DFT results

When the orthorhombic CaMg2Rh(010) surface (Pnma, #62) (3.9 Å film) is calculated with DFT-HSE06, the calculated energy band gap is 0.00 eV.
When the (100) surface of Ni2AuZn (Pmmn) (10.6 Å film) is calculated with DFT-HSE06, the calculated energy band gap is 0.00 eV.
When orthorhombic Mo2Ta3W (Cmmm, #65) is calculated with DFT-HSE06, the calculated energy band gap is 0.00 eV.
We ran HISS on the monoclinic Al3Ga2O8(100) surface (C2/m, #12) (13.5 Å film) and found that its calculated energy band gap is 0.00 eV.
We ran HISS on the monoclinic Mo2V(001) surface (P21/m, #11) (14.9 Å film) and found that its calculated energy band gap is 0.00 eV.
When orthorhombic La4P3SbY2 (Amm2, #38) is calculated with DFT-r2SCAN, the calculated energy band gap is 0.00 eV.
We ran DFT-r2SCAN on the cubic AsMgPt(110) surface (F-43m, #216) (8.6 Å film) and found that its calculated energy band gap is 0.00 eV.
When a film with its surfaces parallel to the (010) planes of RuSi2Sr (about 8 Å thick (on the ordered crystal's own axes)) is calculated with DFT-HSE06, the calculated energy band gap is 0.00 eV.
When monoclinic Li3PSe2Te2 (Pc, #7) is calculated with DFT (LDA), the calculated energy band gap is 1.00 eV.
When a sheet of Ge2SSe (Pmc21) (1 layer) is calculated with PBE0@PBE, the calculated energy band gap is 2.30 eV. In the lab, bulk Ge2SSe (alloy, Pnma) shows a band gap of 1.38 eV (polarised absorption and photoreflectance).
When tetragonal GeHg2P4Si (I-4, #82) is calculated with DFT-HSE06, the calculated energy band gap is 1.56 eV.
When monoclinic ZnMoO4 (zinc molybdate) (C2/c, #15) is calculated with DFT-HSE06, the calculated energy band gap is 4.08 eV. In the lab, ZnMoO4 (wolframite, P2/c) shows a band gap of 3.22 eV.
When rhombohedral FeTa3Zr2 (R-3m, #166) is calculated with DFT-PBEsol, the calculated energy band gap is 0.00 eV.
We ran rVV10 on monoclinic HfPt4S2Se8 (Cm, #8) and found that its calculated energy band gap is 0.00 eV.
We ran DFT-HSE06 on the (010) surface of Ba2Au2Sn (Immm) (12.8 Å film) and found that its calculated energy band gap is 0.00 eV.
We ran PBEsol+DMFT on the (100) surface of RuIr3Co (C2/m) (9.7 Å film) and found that its calculated energy band gap is 0.00 eV.
We ran DFT-r2SCAN on tetragonal Fe3Ni3Pt (I4mm, #107) and found that its calculated energy band gap is 0.00 eV.
When the (010) surface of LiFeAl2O6 (C2/m) (8.4 Å film) is calculated with DFT-HSE06 (remark: not the ground state), the calculated energy band gap is 2.75 eV.
We ran DFT-HSE06 on hexagonal N8Nb7Ta (P-6m2, #187) and found that its calculated energy band gap is 0.00 eV.
When the orthorhombic Lu2Pt(010) surface (Pnma, #62) (4.6 Å film) is calculated with DFT-HSE06, the calculated energy band gap is 0.00 eV.
We ran DFT-HSE06 on YInSe2 (R3m) and found that its calculated energy band gap is 0.84 eV.
When the rhombohedral CdCs2K2P2(11-20) surface (R-3m, #166) (14.4 Å film) is calculated with DFT-HSE06, the calculated energy band gap is 1.00 eV.
We ran DFT-HSE06 on orthorhombic Al3GaIr2Mn4Pt2Rh4 (Fmm2, #42) and found that its calculated energy band gap is 0.00 eV.
We ran HISS+SOC on the monoclinic AgLaSe3Sr(001) surface (P21/m, #11) (9.7 Å film) and found that its calculated energy band gap is 2.38 eV.
When rhombohedral MgSSeZn (R3m, #160) is calculated with HSE06@PBE, the calculated energy band gap is 2.95 eV.
We ran r2SCAN+D3(BJ)-ATM on the tetragonal InPtRhSc(100) surface (I-4m2, #119) (10.7 Å film) and found that its calculated energy band gap is 0.00 eV.
When hexagonal Ge6HfNi6 (P6/mmm, #191) is calculated with BEEF-vdW, the calculated energy band gap is 0.00 eV.
When MgNi3 (P63/mmc) is calculated with DFT-PBEsol, the calculated energy band gap is 0.00 eV.
We ran vdW-DF-C09 on orthorhombic Hf3In6Rh4Sc3 (Amm2, #38) and found that its calculated energy band gap is 0.00 eV.
We ran DFT-HSE06 on trigonal Ga2Mn2Se5 (P-3m1, #164) (remark: not the ground state; doubtful) and found that its calculated energy band gap is 0.40 eV.
When ilmenite-type magnesium metagermanate (R-3, #148) is calculated with GW (G₀W₀@r2SCAN), the calculated energy band gap is 6.91 eV. Experimentally, MgGeO3 (Pbca) has an optical gap of 5.68 eV (polycrystal, 295 K, diffuse reflectance).
When a two-dimensional (2D) nanosheet of trigonal FIrS (P3m1, #156) (4 layers) is calculated with HISS, the calculated energy band gap is 1.30 eV.